## Hf15Ti47TaSi (Pm), compare: mixture
RPBE results
GGA-RPBE atomic volume: 19.05 Å³ per atom
energy of formation E_f at the RPBE level: 0.004 eV per atom

## Sr3Y8CuF32 (Cm), compare: mixture
RPBE results
GGA-RPBE atomic volume: 14.97 Å³ per atom
energy of formation E_f at the RPBE level: -3.747 eV per atom
maximum local magnetic moment (RPBE): 0.69 μB

## Lu2Hf3 (Cmcm), compare: mixture
RPBE results
GGA-RPBE atomic volume: 25.67 Å³ per atom
energy of formation E_f at the RPBE level: 0.033 eV per atom

## Nd3Ru4Ge13 (Pm-3n), compare: mixture
RPBE results
remark: 4f levels left out
GGA-RPBE atomic volume: 19.53 Å³ per atom
energy of formation E_f at the RPBE level: -0.400 eV per atom

## AgVF6 (C2/m), compare: structure
RPBE results
GGA-RPBE atomic volume: 19.78 Å³ per atom
energy of formation E_f at the RPBE level: -2.317 eV per atom

## Al13O20 (C2/m), compare: mixture
RPBE results
GGA-RPBE atomic volume: 10.12 Å³ per atom
energy of formation E_f at the RPBE level: -2.714 eV per atom
maximum local magnetic moment (RPBE): 0.22 μB

## K2PbHgS4 (I-42m), compare: mixture
RPBE results
GGA-RPBE atomic volume: 30.29 Å³ per atom
energy of formation E_f at the RPBE level: -0.508 eV per atom

## Ba7Ta8O24 (Pm-3m), compare: mixture
RPBE results
GGA-RPBE atomic volume: 14.39 Å³ per atom
energy of formation E_f at the RPBE level: -2.712 eV per atom

## LuMg2 (Cmcm), compare: structure
RPBE results
GGA-RPBE atomic volume: 25.82 Å³ per atom
energy of formation E_f at the RPBE level: -0.020 eV per atom
maximum local magnetic moment (RPBE): 0.00 μB

## CsCl-type PdAl, compare: structure
RPBE results
GGA-RPBE atomic volume: 14.87 Å³ per atom
energy of formation E_f at the RPBE level: -0.846 eV per atom
experiment: PdAl (phase not stated): formation enthalpy -185 kJ/mol

## Pt5Ga3 (Cmmm), compare: mixture
RPBE results
GGA-RPBE atomic volume: 15.60 Å³ per atom
energy of formation E_f at the RPBE level: -0.541 eV per atom
experiment: volume 14.74 Å³/atom (diffraction)

## Ba13Au14Bi14 (P-3), compare: mixture
RPBE results
GGA-RPBE atomic volume: 36.21 Å³ per atom
energy of formation E_f at the RPBE level: -0.764 eV per atom

## BeAl4B2O10 (P21/c), compare: mixture
RPBE results
GGA-RPBE atomic volume: 8.27 Å³ per atom
energy of formation E_f at the RPBE level: -2.559 eV per atom

## Sr15LaBiCr15O64 (P-4), compare: mixture
RPBE results
GGA-RPBE atomic volume: 15.27 Å³ per atom
energy of formation E_f at the RPBE level: -2.234 eV per atom

## NaCu6Rh9O18 (P31m), compare: mixture
RPBE results
GGA-RPBE atomic volume: 13.03 Å³ per atom
energy of formation E_f at the RPBE level: -0.582 eV per atom
maximum local magnetic moment (RPBE): 0.17 μB

## CdI (P-3m1), compare: mixture
RPBE results
GGA-RPBE atomic volume: 50.48 Å³ per atom
energy of formation E_f at the RPBE level: -0.493 eV per atom